{"formula": "FeMnO3", "sg": "C2", "xc": "PBE+U", "mass density [g/cm3]": 4.98, "experiment": "FeMnO3 (bixbyite, Ia-3): density 4.945 g/cm³"}
{"formula": "BeB2O4", "sg": "Cc", "xc": "r2SCAN", "cell volume per atom [Å³/atom]": 7.1}
{"formula": "HfCa2O4", "sg": "Pbam", "xc": "HSE06", "theoretical smallest direct gap [eV]": 5.48}
{"formula": "HgTl2O2", "sg": "Pnnm", "xc": "rev-vdW-DF2", "cell volume per atom [Å³/atom]": 22.5}
{"formula": "Ba4NI5", "sg": "I222", "xc": "HSE06", "theoretical smallest direct gap [eV]": 3.18}
{"formula": "Fe2BaOS2", "sg": "Pmmn", "case": "transition: Néel", "xc": "r2SCAN linear response, mean field", "Néel temperature in the mean-field approximation (linear response) [K]": 849}
{"formula": "ZnBaAs2", "sg": "Imm2", "xc": "r2SCANh", "theoretical energy band gap [eV]": 0.40}
{"formula": "TcAgCl6", "sg": "Pc", "xc": "r2SCAN+rVV10", "maximum magnetic moment on an individual atom [Bohr magnetons]": 1.86, "μ_0M_s [T]": 0.00, "E(lowest non-FM order) − E(FM) [meV per magnetic atom]": -14}
{"formula": "Cr2RbF6", "sg": "C2/m", "xc": "r2SCAN+U", "theoretical energy band gap [eV]": 0.81}
{"formula": "rock-salt ThS", "xc": "r2SCAN", "mass density [g/cm3]": 9.36, "E_coh [eV atom⁻¹]": 6.49, "Fermi-level density of states [per eV per atom]": 0.63, "experiment": "density 9.56 g/cm³ (NaCl type, X-ray density, X-ray diffraction), cohesive energy 6.55 eV per atom (heat of atomization)"}
{"formula": "Ag2Rb6OS", "sg": "Fm-3m", "xc": "HSE06", "magnetic moment per atom [μ_B/atom]": 0.00}
{"formula": "Eu3BN3", "sg": "P4/mmm", "xc": "r2SCAN", "maximum magnetic moment on an individual atom [Bohr magnetons]": 6.62, "μ_0M_s [T]": 2.20, "abs((N_↑ − N_↓)/(N_↑ + N_↓)) at E_F [%]": 98, "E(lowest non-FM order) − E(FM) [meV per magnetic atom]": 6}
{"formula": "MgEuF4", "sg": "Cmc2_1", "xc": "PBE", "cell volume per atom [Å³/atom]": 14.0}
{"formula": "CsClO4", "sg": "F-43m", "xc": "r2SCAN", "magnetic moment per atom [μ_B/atom]": 0.00}
{"formula": "Yb2O3", "sg": "R-3c", "xc": "r2SCAN", "cell volume per atom [Å³/atom]": 13.8, "experiment": "Yb2O3 (Ia-3): volume 14.18 Å³/atom (diffraction)"}
{"formula": "Rh6LiP4", "sg": "P-6m2", "xc": "r2SCAN", "modulus of elasticity in shear [GPa]": 67, "Young modulus [GPa]": 182}